Calculated properties

crystal; space group; case; method; remark; V/N [Å3/atom]; observed
gold; Fm3̄m; under biaxial strain of +3% in the (111) plane; r2SCAN meta-GGA; -; 17.9; unstrained Au (Fm-3m): volume = 16.88 Å³/atom (293 K, diffraction)
half-Heusler ZrRhSb; -; -; DFT (PBEsol); -; 20.4; -
WCu2Ni; P4/mmm; -; r2SCAN meta-GGA; -; 12.5; -
CaRh₃SiGe; P6̄m2; -; PET-MAD-S 1.6 (machine-learned potential); -; 16.6; -
Zr₂N₂Te; P6₃/mmc; -; r2SCAN meta-GGA; -; 16.7; -
La₃Ga₂; I4/mmm; -; AM05; -; 27.2; -
Pb2HgSn3Se6; C2/m; -; DFT (PBEsol); -; 26.6; -
Ba₃Mg₃Sb₂AsH₃; R3; -; TM; -; 23.7; -
MgCd3Te4; C2/m; -; OFR2; -; 26.9; -
GaAlP2; R3m; -; PBEsol+D3(BJ); -; 20.1; -
Sr₂PtZnN; P4/mmm; -; vdW-DF3-opt2; -; 22.2; -
Li₂AgPO₄; I4̄2m; -; PET-MAD-S 1.6 (machine-learned potential); -; 10.8; -
zinc aluminate spinel; -; under biaxial strain of -2% in the (110) plane; r2SCAN meta-GGA; -; 9.2; unstrained ZnAl2O4 (Fd-3m): volume = 9.46 Å³/atom (diffraction)
Mg2Cd2Se3S; P1; -; DFT (PBEsol); -; 25.5; -
zinc germanium arsenide; R3m; -; PET-OMat-S (machine-learned potential); -; 23.8; ZnGeAs2 (I-42d): volume = 22.40 Å³/atom (diffraction)
BaSr₂TiSn₂O₉; P3m1; -; SevenNet-l3i5 (machine-learned potential); -; 13.6; -
φ-AgIn₂; I4/mcm; pressurized to 2 GPa; vdW-DF-cx; -; 21.4; AgIn2 (I4/mcm) at ambient pressure: volume = 22.17 Å³/atom (diffraction)
In5GaAs2Sb4; C2; -; r2SCAN meta-GGA; -; 31.8; -
MgZn2Se3; I-4m2; -3% biaxial strain in the (001) plane; PET-OMat-S (machine-learned potential); -; 24.0; -
LiH₃S₂; C2/m; -; SevenNet-0+D3(BJ) (machine-learned potential); -; 15.6; -
SrIrF₆; R3̄; -; r2SCAN meta-GGA; doubtful: it relaxed to a cell whose proportions differ from the given one's by over 8%; 16.0; -
SnPb2SiO8; C2/m; -; PET-OMAD-S (machine-learned potential); -; 11.9; -
NaInSnF₆; P312; under biaxial strain of +0.5% in the (0001) plane; HSE06 hybrid DFT; -; 19.1; -
rhombohedral perovskite potassium niobate; -; -; SevenNet-l3i5 (machine-learned potential); -; 13.7; KNbO3 (P4mm): volume = 12.98 Å³/atom (diffraction)
magnesium selenide; P4₂/mnm; under biaxial strain of +0.8% in the (100) plane; CHGNet 0.3.0 (machine-learned potential); -; 27.7; -
TiCu2Al; Fm-3m; -3% uniaxial strain along [110]; r2SCAN meta-GGA; -; 13.2; unstrained TiCu2Al (Fm-3m): volume = 13.66 Å³/atom (diffraction)
TiMoSSe₃; P3m1; under biaxial strain of -0.8% in the (0001) plane; GFN1-xTB (tight binding); doubtful: it relaxed to a cell whose proportions differ from the given one's by over 8%; 19.0; -
ordered PbSe₀.₈Te₀.₂; R3̄m; under biaxial strain of +2% in the (0001) plane; r2SCAN meta-GGA; -; 31.1; -
Mg₃Cd₂HgS₆; P3m1; -; r2SCAN+SOC; -; 24.1; -
ZrSi2-type hafnium disilicide; -; pressurized to 16 GPa; DFT (PBEsol); -; 14.4; HfSi2 (Cmcm) at ambient pressure: volume = 16.23 Å³/atom (diffraction)
GaTeCl; P2₁/m; -; HSE06+D3; -; 31.7; GaTeCl (Pnnm): volume = 28.80 Å³/atom (diffraction)
copper aluminum ditelluride; Pm; pressurized to 1 GPa; rVV10; -; 26.0; -